Computed values

In experiments on Si0.5Ge0.5 (alloy, amorphous), the optical gap is 1.43 eV (film, hydrogenated a-Si,Ge:H, about 50 at.% Ge, magnetron sputtered, Tauc plot).
Q: What does GFN1-xTB (tight binding) give for GeSi (P3m1) (pressure: 2 GPa)?
A: The calculated band gap is 0.17 eV.

Task: estimate the HSE06@PBE result for In<sub>2</sub>SSe (P6<sub>3</sub>mc).
Answer: calculated band gap 1.22 eV

In experiments on FOY (R-3m), the band gap is 7.2 eV (powder).
Task: estimate the GW (G0W0@PBE) result for rhombohedral FOY (R-3m starting geometry).
Answer: calculated band gap 7.12 eV

Task: estimate the HSE result for Al<sub>2</sub>LuO<sub>6</sub>Sc (Imm2) (in the LaScAl<sub>2</sub>O<sub>6</sub> lattice).
Answer: calculated band gap 5.36 eV

Task: estimate the mBJ result for C<sub>3</sub>Ge<sub>2</sub>Si<sub>3</sub> (Cmm2) (ε<sub>biax</sub> = -0.75% in the (001) plane) (remark: doubtful: so small a gap may close between the k-points).
Answer: calculated band gap 0.09 eV

Task: estimate the GGA-PBEsol result for CN<sub>5</sub>V<sub>6</sub> (P2/m).
Answer: calculated band gap 0.00 eV

Task: estimate the HSE result for HfTi3O8 (Immm).
Answer: calculated band gap 3.44 eV

Task: estimate the PBE+D4 result for AsHgK<sub>2</sub> (P6<sub>3</sub>/mmc).
Answer: calculated band gap 0.00 eV

Task: estimate the GGA-PBE result for Ru5Rh (C2/m) (+2.4% biaxial strain in the (001) plane).
Answer: calculated band gap 0.00 eV

When O2Ti (anatase, I41/amd) is measured, the band gap is 3.25 eV.
Q: What does GW (G0W0@PBE) give for O<sub>2</sub>Ti (P4<sub>2</sub>/nmc)?
A: The calculated band gap is 3.81 eV.

Task: estimate the HSE result for a sheet of InSbSe3 (on the lattice of BiSbSe3).
Answer: calculated band gap 1.14 eV

In the lab, unstrained LaAlO3 (perovskite) shows a band gap of 5.6 eV (d-state bandgap).
Q: What does GGA-PBEsol give for cubic LaAlO3 (Pm-3m) (-1.5% uniaxial strain along [111])?
A: The calculated band gap is 3.40 eV.